DFT results

## trigonal Hf2SnS4Se2 (space group P3m1, trigonal)
HSE06+D3(BJ) results
computed widest gap near the Fermi level: 1.207 eV
computed gap between filled and empty levels: 1.207 eV

## tetragonal Rb2NaLiTe2 (space group P-4m2, tetragonal)
PBE0-1/3 results
computed widest gap near the Fermi level: 4.045 eV
computed gap between filled and empty levels: 4.045 eV

## Cd2AlBiO6 (space group R3)
optB88-vdW results
computed widest gap near the Fermi level: 1.819 eV
computed gap between filled and empty levels: 0.825 eV

## rhombohedral Sc2In2GaN5 (space group R-3m, rhombohedral)
r2SCAN+rVV10 results
computed widest gap near the Fermi level: 2.095 eV
computed gap between filled and empty levels: 2.095 eV

## NaAuO2 (space group P21/m)
HSE06@PBE results
computed widest gap near the Fermi level: 2.911 eV
computed gap between filled and empty levels: 2.911 eV

## In2Al6AsSb7 (space group P3m1), Pb substituting for In (next to 3 As and 1 Sb), 1 in 6
GGA-PBEsol results
computed widest gap near the Fermi level: 0.324 eV
computed gap between filled and empty levels: 0.000 eV

## rhombohedral Ba2RuAlO6 (space group R-3m, rhombohedral), neutral vacant Al site (site 2 of 2), calculated in a cell of 40 atoms
HSE results
remark: not the ground state
computed widest gap near the Fermi level: 0.840 eV
computed gap between filled and empty levels: 0.000 eV
net spin moment of the cell: 9 μB
largest spin moment on one atom: 2.042 μB

## tetragonal CdHg2ZnS4 (space group I-42m, tetragonal)
DD-PBE0 results
computed widest gap near the Fermi level: 1.270 eV
computed gap between filled and empty levels: 1.270 eV

## In5Ga3P6As2 (space group Pm)
HSE results
computed widest gap near the Fermi level: 0.991 eV
computed gap between filled and empty levels: 0.991 eV

## rhombohedral GaS (space group R-3m, rhombohedral), vanadium dopant on a Ga site, substitution level 1/14
r2SCAN+D3(BJ) results
computed widest gap near the Fermi level: 1.136 eV
computed gap between filled and empty levels: 1.136 eV
experimental value: GaS (3-layer polytype, R-3m): band gap = 2.55 eV (film, room-temperature photoluminescence)

## Rb4SSe (space group P4/mmm), neutral S-on-Se antisite, 48-atom cell
DD-r2SCANH results
computed widest gap near the Fermi level: 4.043 eV
computed gap between filled and empty levels: 4.043 eV

## monoclinic Hg2TeBr3 (space group P2_1/c, monoclinic), neutral vacant Hg site (4-fold site), calculated in a cell of 24 atoms
DFT-LDA results
computed widest gap near the Fermi level: 1.161 eV
computed gap between filled and empty levels: 1.161 eV
experimental value: undoped Hg2TeBr3 (P21/c): band gap = 2.03 eV (optical absorption edge)

## huntite-type TbAl3B4O12, Cl dopant on an O site (site 1 of 3), substitution level 1/24
r²SCAN results
computed widest gap near the Fermi level: 2.920 eV
computed gap between filled and empty levels: 0.000 eV

## Al3PAs2 (space group P63mc)
DFT-LDA results
computed widest gap near the Fermi level: 1.526 eV
computed gap between filled and empty levels: 1.526 eV

## orthorhombic AlBP2 (space group Pmn2_1, orthorhombic)
HISS results
computed widest gap near the Fermi level: 1.560 eV
computed gap between filled and empty levels: 1.560 eV

## AlAs
DFT-LDA results
computed widest gap near the Fermi level: 1.341 eV
computed gap between filled and empty levels: 1.341 eV
experimental value: band gap = 2.2 eV (298 K)